ordered InSe0.625S0.375, 2D slab
functional: PBE
ionization energy: 6.05 eV

MoSSe in Cm
functional: LDA
remark: doubtful: it includes the strain energy of another functional's geometry
formation energy: -0.90 eV/atom

LaLuTe6, sheet
functional: PBE
remark: doubtful: the cell and its end members may not have kept one structure
energy of mixing from LaTe3 and LuTe3 as such sheets: 9.707 meV/atom

NaO3 in I4/mcm
functional: SevenNet-l3i5 (machine-learned potential)
formation energy: -0.56 eV/atom

BaMn2P2 in I4/mmm, (101) facet, 7.2 Å thick layer
functional: PBEsol
density of states within about 0.2 eV of the Fermi level: 0.793 states/eV per atom
spin polarisation near the Fermi level: -53.22 %
largest spin moment on one atom: 2.765 μB

InS in P63/mmc, 2D slab, thickness of 2 layers
functional: r²SCAN
electron affinity: 4.51 eV

ordered Ta0.75Nb0.25Se2, 2D slab
functional: SevenNet-0 (machine-learned potential)
remark: doubtful: the cell and its end members may not have kept one structure
energy of mixing from TaSe2 and NbSe2 as such sheets: -2.109 meV/atom

H4CdZnO4 in P2/m
functional: MACE-MPA-0+D3(BJ) (machine-learned potential)
remark: without LO-TO splitting
highest zone-center phonon frequency: 3715 cm-1

PbBr2 in P3m1
functional: rVV10
volume: 35.5 Å³/atom
experiment: PbBr2 (Pnma): volume = 30.32 Å³/atom (diffraction)

jervisite (NaScSi2O6), (001) facet, 7.7 Å thick layer
functional: MACE-MPA-0 (machine-learned potential)
surface energy: 1.30 J/m2

Si4Ge3C in P-43m
functional: PET-MAD-S 1.6 (machine-learned potential)
volume: 18.0 Å³/atom

pyrite-type NiAs2 in Pa-3
functional: PET-OMat-S (machine-learned potential)
longitudinal speed of sound in a polycrystal: 5.059 km/s
transverse speed of sound in a polycrystal: 2.621 km/s
elastic Debye temperature: 345.4 K

L10 NiFe in P4/mmm, (110) surface, 10.5 Å film
functional: PBE
net magnetic moment: 1.68 μB/atom

ZrNb3 in Cmmm, (010) facet, 12.0 Å thick layer
functional: PBEsol
mean distance to the nearest neighbour: 2.812 Å
distance between the film's outermost nuclei: 9.968 Å
shortest distance between two atoms: 2.748 Å

SnSi2HfO8 in Pmmm
functional: PBEsol
hole mass (harmonic mean over directions): 1.500 m_e

B8 AlAs, neutral native Al interstitial (Al_i), 72-atom supercell
functional: r²SCAN
density of states within about 0.4 eV of the Fermi level: 0.115 states/eV per atom